DFT results

Ba3La4O9 (R3), (0001) slab by r2SCAN meta-GGA (remark: may be polar) -> surface energy 0.80 J/m2
Ca2Pd3 (Immm) by r2SCAN meta-GGA -> net magnetization 0.00 μB/atom
Cu2SnSeS2 (Cmc2_1) by HSE06 hybrid DFT -> calculated smallest direct band-gap energy Eg,dir 0.59 eV
CaCu4Ga2 (P4_2/mnm) by r2SCAN meta-GGA -> E_form -0.21 eV/atom
MgNiSb2 (P-3m1), (10-10) slab, no spin by r2SCAN meta-GGA -> surface energy 0.53 J/m2
Y4Co3Ga16 (P4/mmm), (111) slab, no spin by r2SCAN meta-GGA -> surface energy 1.31 J/m2
sigma-Ta11Rh4 by r2SCAN meta-GGA -> modulus of elasticity in shear 99 GPa, Young's modulus (Y) 261 GPa
K3Bi2I6Br3 (P-3m1) by r2SCAN+rVV10 -> E_form -1.07 eV/atom
Sc3Si (P4_2/n), (210) slab by r2SCAN meta-GGA -> WF 3.18 eV
BaTi4O9 (Pmmn) by PBEsol ΔSCF, scaled to measurement -> estimated energy of the first Ce³⁺ 4f–5d absorption band 3.71 eV
Ga2Al2TiO8 (C2/m) by r2SCAN meta-GGA -> V/N 10.6 Å³ per atom
TiCu3Al2 (P6_3/mmc) by r2SCAN, from the Fermi surface -> average plasma frequency 3.50 eV
NaNi2O4 (P2/m) by r2SCAN meta-GGA -> density ρ 4.47 g/cm^3, energy above the convex hull of competing phases 16 meV atom⁻¹, cohesive energy 4.36 eV/atom
LiAu7 (Fm-3m), (111) slab, sites: 1 by RPA, on RPBE's structures -> H adsorption energy (RPA) 0.09 eV, Cl adsorption energy (RPA) -0.72 eV, E_ads(H) − E_ads(Cl) (RPA) 0.81 eV
Cd3Zn2TeSe4 (Imm2), interstitial Ag by r2SCAN+rVV10 (remark: may include the filling of a band) -> binding energy of a single interstitial Ag atom -1.95 eV
CaMgAl3 (I-4m2) by r2SCAN meta-GGA -> net magnetization 0.00 μB/atom
ZnMnF6 (R-3) by HSE06 hybrid DFT -> V/N 12.5 Å³ per atom
Sc3InS6 (I4_1/amd), (001) slab by band alignment in G0W0 (on r2SCAN's bands) -> IP (G0W0) 7.01 eV, one-shot GW electron affinity at the most stable facet 4.70 eV
Ca2PdZn2 (Immm), (001) slab by r2SCAN+rVV10 -> WF 2.29 eV
Sc8MgC5 (C2/m) by r2SCAN meta-GGA (remark: the magnetic order is undecided) -> net magnetization 0.09 μB/atom
GdNi12B6 (R-3m), (02-21) slab by RPBE -> H adsorption energy (RPBE) -0.60 eV, O adsorption energy (RPBE) -0.98 eV, hydrogen adsorption energy minus oxygen adsorption energy calculated with the RPBE functional 0.38 eV
Li9V5Si2O16 (P-1) by r2SCAN+U -> V/N 8.5 Å³ per atom
chalcopyrite LiInSe2 (I-42d) by r2SCAN meta-GGA -> net magnetization 0.00 μB/atom
LiTl7Ti8W8O40F8 (Cm), (110) slab by r2SCAN meta-GGA -> surface energy 0.58 J/m2